Calculated properties

## WS2 (space group P63/mmc), +0.75% uniaxial strain along [1-100]
PBE+D3(BJ) results
cell volume per atom: 17.5 Å³ per atom
experimental value: unstrained WS2 (P63/mmc): volume 17.68 Å³/atom (diffraction)

## GeSnSe4, sheet, +1.6% biaxial strain in its plane
HSE results
calculated minimum direct energy gap: 1.122 eV

## PbSnSTe (space group Pmm2), +1% biaxial strain in the (001) plane
r²SCAN results
cell volume per atom: 31.6 Å³ per atom

## Au2CuInSn4 (space group Pmn21), at 1.5 GPa
GGA-PBEsol results
cell volume per atom: 22.5 Å³ per atom

## Ru3Ga (space group Fm-3m)
GGA-PBEsol results
ΔEf: 0.13 eV atom⁻¹

## In4TeSe2S (space group P3m1)
PET-OMat-S+D3(BJ) (machine-learned potential) results
bulk modulus B: 29 GPa

## NiW2 (space group Fm-3m)
SevenNet-0 (machine-learned potential) results
cell volume per atom: 15.8 Å³ per atom

## TaSbO5 (space group Pmc21)
GGA-PBEsol results
cell volume per atom: 13.7 Å³ per atom

## CsPbI2Br (space group Pmmm), started as P21/m
revPBE+D3(BJ) results
ΔEf: -1.40 eV atom⁻¹

## cubic perovskite SrRuO3
r²SCAN results
remark: doubtful
cell volume per atom: 12.2 Å³ per atom
experimental value: SrRuO3 (Pnma): volume 12.08 Å³/atom (diffraction)

## SbRuO3 (space group R3c)
r²SCAN results
density of states N(E) averaged over approximately EF ± 0.2 eV: 0.437 states/eV per atom

## ZrPtS4 (space group P2/m), +3% uniaxial strain along [010]
WC results
remark: doubtful: it includes the strain energy of another functional's geometry
strain energy Es: 8.582 meV atom⁻¹

## Ti2MnCo (space group P4/mmm)
PET-OMat-S (machine-learned potential) results
cell volume per atom: 13.1 Å³ per atom

## SrAl2ZrO6 (space group R32), at 16 GPa
HSE06@PBE results
calculated minimum direct energy gap: 5.718 eV

## Ca6CoPdTi2O12 (space group R32)
GGA-PBEsol results
remark: doubtful: a missing or small moment may come from starting with too little spin, or none
density of states N(E) averaged over approximately EF ± 0.4 eV: 0.382 states/eV per atom
spin polarization P close to the Fermi level: -34.74 %
max. atomic spin moment ms: 2.577 μ_B

## In2PAs (space group P-4m2), -1% biaxial strain in the (100) plane
LDA results
remark: doubtful: the gap is so narrow that the bands may be crossed or inverted
calculated minimum direct energy gap: 0.102 eV

## LiCaSb (space group P4/nmm), +3% biaxial strain in the (001) plane
GGA-PBE results
calculated energy gap: 0.80 eV

## ZrSnO4 (space group Cmmm)
MACE-MPA-0 (machine-learned potential) results
isotropic shear modulus μ (Hill approximation): 84.89 GPa
E_Hill: 220.6 GPa

## GaTe, ultrathin sheet
r2SCAN+rVV10 results
directionally averaged hole effective mass (harmonic mean): 2.099 mₑ

## PbSiBi2 (space group R3m)
SCAN results
density of states N(E) averaged over approximately EF ± 0.2 eV: 0.405 states/eV per atom

## RhCu (space group Pmma)
GGA-PBE results
longest Cu bond length in the first coordination shell: 2.687 Å

## In3Bi (space group Fm-3m), on the lattice of Li3Bi
PET-OMat-S (machine-learned potential) results
remark: without LO-TO splitting
top zone-centre optical mode: 178 cm-1

## FePtPd2 (space group Fm-3m), at 2 GPa
GGA-PBEsol results
unit-cell edge length a: 6.101 Å
density ρ: 13.56 g/cm3
average nearest-neighbor distance: 2.642 Å
shortest Fe–neighbor distance in the first coordination shell: 2.642 Å
longest Fe bond length in the first coordination shell: 2.642 Å
ΔV/V0: -0.943 %

## ferroelectric LiTaO3 (space group R3c), started as Cc
r²SCAN results
remark: doubtful: it includes the strain energy of another functional's geometry
ΔEf: -2.93 eV atom⁻¹
experimental value: formation enthalpy -1419.2 kJ/mol (hexagonal, 298 K)

## SiO2 (space group C2), +2% biaxial strain in the (001) plane
GGA-PBE results
cell volume per atom: 17.9 Å³ per atom
experimental value: unstrained SiO2 (P3221): volume 12.56 Å³/atom (diffraction)

## SbVSe4 (space group P-6m2), no spin
SCAN results
remark: doubtful: it includes the strain energy of another functional's geometry
energy difference E − EFM (reference initialized as FM): 266.3 meV per V atom

## Na2Li3F5 (space group I4/mmm), +1.5% biaxial strain in the (001) plane
GGA-PBEsol results
cell volume per atom: 10.4 Å³ per atom

## W2SSe3 (space group Pmn21), -2.25% biaxial strain in the (001) plane, other dimensions held
GFN1-xTB (tight binding) results
strain energy Es: 12.89 meV atom⁻¹
mean in-plane stress σ∥ (positive = tensile): -5.262 GPa

## HfPtS4 (space group P2/m), +2% uniaxial strain along [100]
PBE+D3(BJ) results
strain energy Es: 0.733 meV atom⁻¹
applied uniaxial stress (σ > 0 for tension): 0.683 GPa

## HfZrN2 (space group P4/mmm), +1% uniaxial strain along [100]
LAK results
cell volume per atom: 12.1 Å³ per atom

## GaAlAs2 (space group P3m1)
GGA-PBE results
cell volume per atom: 23.7 Å³ per atom

## VBr2 (space group P-3m1)
PET-OMat-S+D3(BJ) (machine-learned potential) results
remark: not the ground state
cell volume per atom: 24.7 Å³ per atom